First-principles data

- Si₄CGe₃ (Pm), Va_C[0] (site 1 of 2), 32 atoms per supercell, pure elements as reference: DFT-PBE defect formation energy -0.16 eV
- hafnium zirconium oxide HfZrO₄ (Pmmn), (100) surface plane, film thickness 3.6 Å: DFT-PBE (remark: doubtful: it includes the strain energy of another functional's geometry) surface energy 0.88 J/m2
- clinopyroxene MgGeO₃(001), film thickness 7.7 Å: HSE06@PBE computed smallest direct gap 3.558 eV; vs experiment: bulk MgGeO3 (Pbca): optical gap 5.68 eV (polycrystal, 295 K, diffuse reflectance)
- Ti₄N₄SO (Cm): AM05 (remark: doubtful) hole mass (harmonic mean over directions) 3.210 m_e
- indium selenide InSe (R3m), nanosheet, 1-layer: PBE0@PBE electron affinity 3.76 eV; vs experiment: InSe (layered, R3m): electron affinity 4.45 eV (few layers)
- Mg5ZnO6 (Cm): DFT-r2SCAN computed widest gap near the Fermi level 3.297 eV, computed gap between filled and empty levels 3.297 eV
- copper nickel selenide CuNiSe₂ (P3m1): DFT-r2SCAN density of states within about 0.4 eV of the Fermi level 0.546 states/eV per atom
- Zn₅S₄Se(100) (Imm2), film thickness 5.7 Å: PBE0@PBE computed band gap 4.10 eV
- magnesium zinc oxide MgZn₃O₄ (P3m1), (112̄0) surface plane, film thickness 8.2 Å: DFT-PBE ionization energy 5.82 eV
- MoW2O9 (P-3m1): PET-OMAD-S (machine-learned potential) bulk modulus 227 GPa
- LiBi intermetallic (P4/mmm), (110) surface plane, film thickness 11.8 Å: DFT-PBEsol (remark: doubtful) density of states within about 0.2 eV of the Fermi level 0.348 states/eV per atom
- γ-Ge₃N₄, Va_Ge[0] (4-fold site), nitrogen-rich, 28 atoms/cell: DFT-PBE (remark: doubtful: it includes the strain energy of another functional's geometry) defect formation energy 8.22 eV
- CoAl intermetallic (R3̄m): DFT-PBE net moment 0.39 μB/atom
- chalcopyrite CuInSe2 (I-42d), (110) surface, 12.2 Å film: DFT (LDA) ionization energy 5.10 eV; vs experiment: CuInSe2 (I-42d): ionisation energy 5.65 eV (single crystal, (011) face, photoelectron spectroscopy)
- Hf5ZrNi3Pt3Ge6 (Pmm2): DFT (LDA) (remark: doubtful: it includes the strain energy of another functional's geometry) energy of mixing from Zr2NiPtGe2 and Hf2NiPtGe2 in the P-4m2 structure -1.897 meV/atom
- tin germanide Sn₇Ge (P4̄3m), P_Ge, on 1 of 4 sublattice sites: DFT-PBE substitution energy 0.34 eV
- rhombohedral Sb(101̄1) (R3̄m), film thickness 14.4 Å: optB86b-vdW (remark: doubtful: it includes the strain energy of another functional's geometry) surface energy 0.53 J/m2
- PdSi, (001) film, about 12 Å thick: DFT-PBEsol lattice constant a 3.451 Å, lattice constant b 5.544 Å, mean distance to the nearest neighbour 2.418 Å, height between the outermost atoms 10.97 Å
- strontium zirconium titanium oxide Sr₂ZrTiO₆ (I4/m), Va_O[0] (6-fold site), 30 atoms per supercell, pure elements as reference: MACE-MPA-0 (machine-learned potential) defect formation energy 5.65 eV
- Lu2Sc2As3P (I4/mmm): PET-MAD-S 1.6 (machine-learned potential) volume 21.2 Å³/atom
- tungsten molybdenum sulfide WMo₃S₈ (Pmm2): DFT-r2SCAN (remark: doubtful: it includes the strain energy of another functional's geometry) energy of formation -0.99 eV/atom
- indium aluminum phosphide In₃Al₂P₅ (Cm), Ge_P (site 4 of 5), on 1 of 15 sublattice sites: DFT-PBE lattice constant a 7.065 Å, lattice constant b 4.082 Å, lattice constant c 17.01 Å, mean distance from the doped site to its 4 nearest neighbours 2.555 Å, change in volume per atom 0.863 %
- InSbTe₃ (R3m), nanosheet, 1-layer: PBE+D4 computed smallest direct gap 1.044 eV
- Cu₃Ni intermetallic, thin film exposing the (111) face, thickness ~8 Å, Pt replacing the outermost Cu atoms: DFT-PBEsol (remark: doubtful) net moment 0.09 μB/atom
- spinel CdAl₂O₄ (Fd3̄m): DFT-PBE highest zone-centre vibration of the computed cell 747.3 cm⁻¹
- LiAsSe₂(010) (Cc), film thickness 10.8 Å: PW91 electron affinity 4.31 eV
- tin germanide SnGe₃ (P3m1), P_Ge (next to 1 Ge and 3 Sn), on 1 of 27 sublattice sites: DFT-PBEsol density of states within about 0.4 eV of the Fermi level 0.156 states/eV per atom
- Pt2Mo-type VNi₂ (Immm): DFT-PBEsol (remark: doubtful: it includes the strain energy of another functional's geometry) energy of formation -0.25 eV/atom
- rock-salt TiN(001) (Fm3̄m), film thickness 4.2 Å: DFT-PBE surface energy 1.32 J/m2
- MgBi2TiS6 (R3), Zn substituting for Bi (site 2 of 2), 1 in 6: PBEsol0 (remark: doubtful) net spin moment of the cell 0.500 μB, largest spin moment on one atom 0.067 μB
- nickel gallium sulfide NiGa₂S₄, Va_S[0] (3-fold site) in a sheet, 28-atom supercell: DFT-PBEsol (remark: doubtful) work function 5.05 eV
- In2Ga2AlP5 (R3m): PET-OMAD-S (machine-learned potential) volume 22.3 Å³/atom